First-principles data

zinc blende SZn, P = 2 GPa; PBE; static dielectric constant 9 [experiment: SZn (F-43m) at ambient pressure: static permittivity 8.32 (experimental value quoted from earlier work)]
TiPdGe [P4/nmm]; LDA; density of states within about 0.2 eV of the Fermi level 0.822 states/eV per atom
In6AsSb5 [P-4m2]; PET-OMat-S (machine-learned potential) (remark: without LO-TO splitting); highest zone-center phonon frequency 186 cm⁻¹
V2TaNbC4 [C2/m]; r2SCAN; calculated band gap 0.0 eV
orthorhombic ordered Sn0.5Ge0.5O2 [Cmmm, No. 65], +0.75% shear deformation between [100] and [001]; GW (G0W0 from PBE); calculated smallest direct gap 2.661 eV
orthorhombic BaF4Ni [Cmc2_1, No. 36]; LAK; largest spin moment on one atom 1.796 μB [experiment: ordered moment 2 μB (for Ni, roughly, at 4.2 K, by neutron diffraction, on a powder)]
La3Tl [Pm-3m]; PET-OMat-S (machine-learned potential) (remark: without LO-TO splitting); highest zone-center phonon frequency 93 cm⁻¹
orthorhombic BaO2 [Cmmm, No. 65]; PBE (remark: doubtful: it relaxed to a cell whose proportions differ from the given one's by over 8%); energy relative to the I4/mmm structure 117.7 meV/atom